At the revTPSS level, V6RuGe (Pm-3) shows a DOS within ~0.2 eV of E_F of 0.898 states/eV per atom. According to GGA-PBE, NiAg3 (I4/mmm) (remark: doubtful) has a DOS within ~0.2 eV of E_F of 0.505 states/eV per atom. According to DFT-LDA, TiMoCN (P3m1) (+1% uniaxial strain along [0001], other dimensions held) has a DOS within ~0.2 eV of E_F of 0.896 states/eV per atom and a Fermi velocity averaged over the Fermi surface of 2.567 10⁵ m/s. According to LAK, V4C2AsCl (P-6m2) (on the lattice of Co4C2AsCl) has a DOS within ~0.2 eV of E_F of 0.679 states/eV per atom. According to rSCAN, La2CuAl (P4/mmm) has a DOS within ~0.2 eV of E_F of 0.789 states/eV per atom and a Fermi velocity averaged over the Fermi surface of 3.533 10⁵ m/s. At the RPBE level, Zr2NTe (Pmm2) (+3% biaxial strain in the (100) plane) shows a DOS within ~0.2 eV of E_F of 0.804 states/eV per atom, an energy difference ΔE with respect to the unstrained lattice of 23.90 meV atom⁻¹ and a direction-averaged in-plane stress σ_ip (positive for tension) of 5.191 GPa. At the GGA-PBE level, TaNbC (P3m1) shows a DOS within ~0.2 eV of E_F of 0.291 states/eV per atom and a Fermi velocity averaged over the Fermi surface of 3.510 10⁵ m/s. According to GGA-PBE, Zn3Pt3Si2 (Pmmm) (at 8 GPa) has a DOS within ~0.2 eV of E_F of 0.277 states/eV per atom. At the AM05 level, A15 Nb3Pt shows a DOS within ~0.2 eV of E_F of 1.208 states/eV per atom. At the GGA-PBEsol level, Co3Ag3In2Bi2 (Pmm2) shows a DOS within ~0.2 eV of E_F of 0.526 states/eV per atom, a spin polarization near the Fermi level of -36.21 % and a maximum atom-resolved spin moment of 1.254 μ_B. According to GGA-PBE, TiN (+0.5% uniaxial strain along [110]) has a DOS within ~0.2 eV of E_F of 0.430 states/eV per atom, a Fermi velocity averaged over the Fermi surface of 6.931 10⁵ m/s, an energy difference ΔE with respect to the unstrained lattice of 0.289 meV atom⁻¹ and a longitudinal stress in uniaxial tension (+) or compression (−) of 2.174 GPa. At the GGA-PBEsol level, HfZr3C4 (Pm-3m) (+2.4% biaxial strain in the (110) plane) shows a DOS within ~0.2 eV of E_F of 0.146 states/eV per atom, an energy difference ΔE with respect to the unstrained lattice of 22.58 meV atom⁻¹ and a direction-averaged in-plane stress σ_ip (positive for tension) of 11.57 GPa. According to GGA-PBEsol, TiWSi4 (Amm2) (-3.6% biaxial strain in the (001) plane, other dimensions held) has a DOS within ~0.2 eV of E_F of 0.530 states/eV per atom, an energy difference ΔE with respect to the unstrained lattice of 49.20 meV atom⁻¹ and a direction-averaged in-plane stress σ_ip (positive for tension) of -16.84 GPa. According to GGA-PBE, WC-type NbN has a DOS within ~0.2 eV of E_F of 0.114 states/eV per atom, a G_Hill of 208.5 GPa, a modulus of elasticity (Hill average) of 511.3 GPa, a C11 of 559.2 GPa, a C12 of 205.3 GPa and a C13 of 131.6 GPa. In experiments on NbN (hexagonal epsilon-NbN, P63/mmc), the shear modulus is 200.5 GPa (ceramic, 300 K, ultrasonic interferometry). In experiments on NbN (hexagonal), the Young's modulus is 480 GPa. At the GGA-PBEsol level, TaSnS2 (P63/mmc) (-1% biaxial strain in the (0001) plane) shows a DOS within ~0.2 eV of E_F of 0.254 states/eV per atom, an energy difference ΔE with respect to the unstrained lattice of 3.342 meV atom⁻¹ and a direction-averaged in-plane stress σ_ip (positive for tension) of -2.417 GPa. At the GGA-PBEsol level, Y2GaP3 (P-6m2) (remark: doubtful) shows a DOS within ~0.2 eV of E_F of 0.304 states/eV per atom. According to GGA-PBE, Co2PtSi6 (Immm) has a DOS within ~0.2 eV of E_F of 0.301 states/eV per atom. According to GGA-PBEsol, Cu3SbTe4 (Pm-3m) (remark: doubtful) has a DOS within ~0.2 eV of E_F of 0.561 states/eV per atom. At the LDA (VWN) level, NaCl-type YAs shows a DOS within ~0.2 eV of E_F of 0.117 states/eV per atom, an orientationally averaged unscreened plasma frequency of 2.530 eV and a directionally averaged resistivity–mean free path product of 55.65 10⁻¹⁶ Ω m². At the GGA-PBEsol level, SnSi4 (R3m) (on the lattice of GeSi4) shows a DOS within ~0.2 eV of E_F of 0.105 states/eV per atom. According to GGA-PBEsol, KTiOSe (Pmm2) (+1.5% biaxial strain in the (100) plane) has a DOS within ~0.2 eV of E_F of 0.548 states/eV per atom, a Fermi velocity averaged over the Fermi surface of 2.017 10⁵ m/s, a spin polarization near the Fermi level of 95.56 %, a maximum atom-resolved spin moment of 0.573 μ_B and a direction-averaged in-plane stress σ_ip (positive for tension) of 1.394 GPa. According to optB88-vdW, FeCoPtNi (Pmmm) (-0.8% biaxial strain in the (010) plane) has a DOS within ~0.2 eV of E_F of 0.739 states/eV per atom, a Fermi velocity averaged over the Fermi surface of 3.652 10⁵ m/s, a spin polarization near the Fermi level of -48.43 %, a maximum atom-resolved spin moment of 2.926 μ_B, an energy difference ΔE with respect to the unstrained lattice of 1.381 meV atom⁻¹ and a direction-averaged in-plane stress σ_ip (positive for tension) of -2.442 GPa. At the AM05 level, TaMnP (P4/nmm) shows a DOS within ~0.2 eV of E_F of 0.574 states/eV per atom, a spin polarization near the Fermi level of -1.91 % and a maximum atom-resolved spin moment of 1.610 μ_B. At the GGA-PBEsol level, Pd3Co3Si2Ge (Pm) shows a DOS within ~0.2 eV of E_F of 0.800 states/eV per atom, a spin polarization near the Fermi level of -45.03 % and a maximum atom-resolved spin moment of 1.053 μ_B.